DFT results

crystal & space group & system & experimental value & method & remark & result \\
\hline
rhombohedral SrBi2Sc2O7 & R32 & - & - & DFT (PBEsol) & - & electron effective mass 1.62 m_0 \\
NaInTe2 & P-3m1 & - & NaInTe2 (I4/mcm): volume = 31.53 Å³/atom (diffraction) & BEEF-vdW & - & atomic volume 31.6 Å3/atom \\
ScAlSi & I41md & - & - & SevenNet-l3i5 (machine-learned potential) & - & second-order elastic constant C44 26.22 GPa; ν_H 0.349; polycrystalline longitudinal sound velocity 6.742 km/s; polycrystalline transverse sound velocity 3.243 km/s; Debye temperature from elastic constants 411.0 K \\
triclinic AgAuN4Te2 & P-1 & -0.75% axial strain in the [010] direction & - & DFT (PBEsol) & - & calculated E_gap 0.42 eV \\
trigonal Sn2TiS3Se3 & P3m1 & - & - & GLLB-SC & - & calculated minimum direct band gap 0.946 eV \\
Ag2ZrCl6 & R-3 & +2% biaxial strain in the (0001) plane & - & r2SCAN+D3(BJ) & without LO-TO splitting & ω_max(Γ) 325 cm^-1 \\
orthorhombic TiRh2 & Cmmm & - & - & r2SCAN meta-GGA & - & atomic volume 14.2 Å3/atom \\
orthorhombic TaPt & Pmma & - & - & MACE-MPA-0 (machine-learned potential) & - & wavenumber of the lowest-lying optical phonon at the Brillouin zone centre (negative if imaginary) 36.90 cm^-1 \\